Simulation summary

Within PET-OMat-S (machine-learned potential), Ga4 Mn3 Re1 Si4 (space group I4mm, #107) is found to have a bulk modulus of 169 GPa.
Within PET-OMAD-S (machine-learned potential), Cu1 Ga1 Mg2 Se4 (space group I-42m, #121) (remark: without LO-TO splitting) is found to have a highest zone-center phonon frequency of 298 cm⁻¹.
Within SevenNet-0 (machine-learned potential), Mo3Si4C7 (space group R3m) is found to have an elastic constant C11 of 261.6 GPa, an elastic constant C12 of 146.2 GPa, an elastic constant C13 of 171.9 GPa, an elastic constant C33 of 380.5 GPa and an elastic constant C44 of -23.47 GPa.
Within HSE06+D3, elemental sulfur (space group Cmcm, #63) (pressurized to 8 GPa) is found to have a lowest optical phonon at the zone centre (negative if imaginary) of 72.27 cm⁻¹.
Within r2SCAN meta-GGA, Ag4SnSb (space group P4/mmm) (+1.5% biaxial strain in the (110) plane, other dimensions held) (remark: without LO-TO splitting) is found to have a highest zone-center phonon frequency of 135 cm⁻¹.
Within DFT-LDA, OsO4 (space group I-42m) (at 4 GPa) is found to have a lowest optical phonon at the zone centre (negative if imaginary) of 170.7 cm⁻¹.
Within DFT (PBEsol), Mo1 Si6 W2 (space group Fmmm, #69) is found to have a lowest optical phonon at the zone centre (negative if imaginary) of 138.7 cm⁻¹, an electron-phonon coupling constant λ of 0.092 and an electrons' mean free path at 300 K of 40.72 nm.
Ag1 Cu2 (space group Fd-3m, #227) was studied in PET-OMat-S (machine-learned potential), where its lowest optical phonon at the zone centre (negative if imaginary) equals 64.49 cm⁻¹.
Within DFT (PBEsol), Al4 Ni1 Pt1 Rh2 (space group R-3m, #166) (shear strain of +4.5% between the [1-100] and [0001] directions) (remark: without LO-TO splitting) is found to have a highest zone-center phonon frequency of 347 cm⁻¹.
Within PBEsol+D3(BJ), Ag2CdGeS4 (space group I-42m) (+2% uniaxial strain along [100]) is found to have an energy relative to the unstrained cell of 0.592 meV/atom and a uniaxial stress, positive in tension of 0.428 GPa.
Within PET-OMat-S+D3(BJ) (machine-learned potential), ordered Mg0.4Zn0.6O (space group I-4m2, #119) ((001) in-plane biaxial strain of -3%) is found to have a mean lattice thermal conductivity at 300 K of 27.66 W/(m K), a lattice thermal conductivity across the c axis at 300 K of 32.97 W/(m K) and a mean lattice thermal conductivity at 300 K with a single isotope of each element of 29.68 W/(m K).
Within optPBE-vdW, Cd2 O1 S1 (space group P3m1, #156) (pressurized to 1 GPa) is found to have a lowest optical phonon at the zone centre (negative if imaginary) of 40.19 cm⁻¹.
ZrNbSi (space group Ima2) was studied in PBEsol+DMFT, where its largest lasting moment of a d shell in the paramagnet equals 0.112 μB, its largest instantaneous moment of a d shell equals 1.749 μB and its mass enhancement of the quasiparticles equals 1.064.
Sc1 Zn3 (space group Pm-3m, #221) was studied in r2SCAN meta-GGA, where its density equals 6.095 g/cm³, its mean distance to the nearest neighbour equals 2.853 Å, its lattice constant a equals 4.035 Å and its mean distance from the Sc site to its 12 nearest neighbours equals 2.853 Å.
Within r2SCAN+D3(BJ), ordered Hf0.5Zr0.5S2 (space group P2/m, #10) ((001) in-plane biaxial strain of -1.6%) is found to have a volume of 21.8 Å³ per atom.
When unstrained V2O5 (Pmmn) is measured, the volume is 12.91 Å³/atom (diffraction). Within MACE-MPA-0 (machine-learned potential), α-divanadium pentoxide (uniaxial [010] strain of +4.5%) (remark: doubtful: it relaxed to a cell whose proportions differ from the given one's by over 8%) is found to have a volume of 14.2 Å³ per atom.